{"formula": "orthorhombic Ga3AlP2As2", "sg": "Fmm2", "xc": "vdW-DF2", "volume [Å³/atom]": 23.8}
{"formula": "MgGaAlS3Te", "sg": "P1", "xc": "DFT-PBEsol", "volume [Å³/atom]": 24.3}
{"formula": "tetragonal Pd4Pt4In", "sg": "I4/mmm", "xc": "N12", "volume [Å³/atom]": 15.4}
{"formula": "cubic Nb", "sg": "Im-3m", "xc": "DFT-PBEsol", "volume [Å³/atom]": 17.5, "experiment": "volume 18.07 Å³/atom (diffraction)"}
{"formula": "La2Cu2Al3Ga3", "sg": "C2", "xc": "DFT-PBEsol", "volume [Å³/atom]": 18.8}
{"formula": "trigonal Rb2Sb2Al2O7", "sg": "P-3m1", "xc": "DFT-PBEsol", "volume [Å³/atom]": 18.1}
{"formula": "tetragonal FePt5", "sg": "P4/mmm", "xc": "DFT (r2SCAN)", "remark": "doubtful", "volume [Å³/atom]": 14.9}
{"formula": "Ti2FePtSb2", "sg": "I-42d", "xc": "hybrid DFT (HSE06)", "volume [Å³/atom]": 17.9}
{"formula": "monoclinic Ba2N2F", "sg": "C2/c", "xc": "PET-MAD-S 1.6 (machine-learned potential)", "volume [Å³/atom]": 21.4}
{"formula": "MnCoGe", "sg": "Pnma", "xc": "DFT-PBEsol", "volume [Å³/atom]": 12.3}
{"formula": "monoclinic Pd6CuGa5", "sg": "P2/m", "xc": "DFT (r2SCAN)", "volume [Å³/atom]": 14.3}
{"formula": "CsCuAs", "sg": "P-1", "xc": "DFT-PBEsol", "volume [Å³/atom]": 30.0}
{"formula": "Y5RhAu4", "sg": "P4/mmm", "xc": "DFT-PBEsol", "volume [Å³/atom]": 21.8}
{"formula": "RbKPb2Sb2", "sg": "Cm", "xc": "DFT-PBEsol", "volume [Å³/atom]": 38.4}
{"formula": "orthorhombic Hf5ZrMnZn5", "sg": "Imm2", "xc": "SevenNet-0 (machine-learned potential)", "volume [Å³/atom]": 17.8}
{"formula": "K2AuI2Br3", "sg": "P1", "xc": "DFT (r2SCAN)", "volume [Å³/atom]": 37.4}
{"formula": "rhombohedral Ba2PdGe", "sg": "R3m", "xc": "DFT-PBEsol", "volume [Å³/atom]": 37.5}
{"formula": "Y6Rh5Pd", "sg": "Cmmm", "xc": "DFT-PBEsol", "volume [Å³/atom]": 19.6}
{"formula": "hexagonal Ca3PdAl3Ge2", "sg": "P-62m", "xc": "PET-OMAD-S (machine-learned potential)", "volume [Å³/atom]": 19.9}
{"formula": "rhombohedral FrK2Ag3Bi2", "sg": "R-3m", "xc": "PET-MAD-S 1.6 (machine-learned potential)", "volume [Å³/atom]": 35.1}
{"formula": "Bi2Te3", "sg": "Pnma", "xc": "HSE06+D3", "volume [Å³/atom]": 34.8, "experiment": "Bi2Te3 (R-3m): volume 33.87 Å³/atom (diffraction)"}
{"formula": "tetragonal Au4Ag4Sn", "sg": "I4/mmm", "xc": "DFT (r2SCAN)", "volume [Å³/atom]": 18.0}
{"formula": "tetragonal CSi3", "sg": "P-4m2", "xc": "GFN1-xTB (tight binding)", "volume [Å³/atom]": 16.0}
{"formula": "trigonal Sr2CaO3", "sg": "P-3m1", "xc": "rigid-ion Morse (force field)", "volume [Å³/atom]": 15.8}